First-principles data

GFN1-xTB (tight binding) predicts that h-boron nitride (P63/mmc) (+0.75% biaxial strain in the (0001) plane) (remark: without LO-TO splitting) has a highest Γ-point phonon frequency of 1211 cm-1. In the lab, unstrained BN (hexagonal, AA' stacking, P63/mmc) shows a highest zone-centre phonon of 1367 cm⁻¹ (infrared spectroscopy).
GGA-PBE gives InSn5 (F222) (+2% biaxial strain in the (001) plane) a largest In–ligand distance in the first coordination shell of 3.292 angstrom and a (001) out-of-plane strain of -1.645 %.
WC gives Mg2AgCd (Fm-3m) (at 4 GPa) a wavenumber of the lowest-lying optical phonon at the Brillouin zone centre (negative if imaginary) of 98.66 cm-1.
rev-vdW-DF2 gives Au2TaNbS6 (Pmc21) a volume per atom of 21.3 Å^3/atom.
GGA-PBEsol gives WTi4C5 (R-3m) (-1.5% biaxial strain in the (0001) plane) a (0001) out-of-plane strain of 0.937 %.
WC predicts that MnFePdNi9 (Amm2) (remark: doubtful: it includes the strain energy of another functional's geometry) has a formation energy from the elements of -0.04 eV atom⁻¹.
GGA-PBE gives GeSi3 (R3m) a bulk modulus of 82 GPa.
r²SCAN predicts that TaSiC2 (P3m1) has a density of states within about 0.4 eV of the Fermi energy of 0.167 states/eV per atom.